DFT results

crystal; space group; system; functional; remark; result; experiment
AgTaF6; P42/mcm, No. 132; -; HSE; -; theoretical Eg 5.4 eV; -
LiHBrI; Pm; -; SCAN; doubtful: it includes the strain energy of another functional's geometry; E_form -0.9 eV atom⁻¹; -
In5PSb4; Imm2, No. 44; -; HSE; -; theoretical smallest valence-to-conduction band gap at the same k-point 0.244 eV; -
TiNbAl; P63/mmc; +3.6% shear strain between [11-20] and [1-100]; LDA; -; "electronic DOS in a window of about ±0.2 eV centered on the Fermi energy 0.470 states/eV per atom; strain energy 5.184 meV atom⁻¹; shear stress component 2.825 GPa"; -
Zr2S3Te; Pm; -; PET-OMat-S (machine-learned potential); doubtful: it includes the strain energy of another functional's geometry; E_form -1.4 eV atom⁻¹; -
InAlN2; P3m1, No. 156; +1% [0001] uniaxial strain; GGA-PBEsol; -; "a-axis length 3.299 Å; c 5.503 Å; mass density 5.436 g cm⁻³; ⟨dNN⟩ 1.958 Å; shortest Al–X distance (X in the first shell) 1.874 Å; largest Al–ligand distance in the first coordination shell 1.985 Å"; -
TaRu4CN4; P3m1; -; GGA-PBEsol; without LO-TO splitting; highest-frequency Γ mode without LO–TO splitting 622 cm-1; -
Ta4NbW; Amm2, No. 38; -; GGA-PBEsol; -; "electronic DOS in a window of about ±0.4 eV centered on the Fermi energy 1.132 states/eV per atom; G_Hill 66.37 GPa; Young's modulus (Voigt–Reuss–Hill average) 180.8 GPa; highest Γ-point phonon frequency of the simulation cell 205.7 cm-1; ΔH_mix relative to Nb5W (Cmmm) and Ta5W (Cmmm) -3.968 meV atom⁻¹; Hill-averaged Poisson ratio 0.362"; -
AgInS2; Pmn21, No. 31; -; GGA-PBEsol; -; V/N 24 Å³/atom; AgInS2 (R-3m): volume = 19.76 Å³/atom (diffraction)
rock salt GaN; -; -; PET-OMAD-S+D3(BJ) (machine-learned potential); -; V/N 9 Å³/atom; GaN (P63mc): volume = 11.52 Å³/atom (diffraction)
Cd2ThS4; Cmmm, No. 65; keeping the Ca2ThS4 lattice; HSE; -; theoretical Eg 1.1 eV; -
Cu2ScAlSe4; I-42m, No. 121; (001)-plane biaxial strain: +0.5%; vdW-DF3-opt1; -; "strain energy 0.181 meV atom⁻¹; direction-averaged in-plane stress σip (positive for tension) 0.328 GPa"; -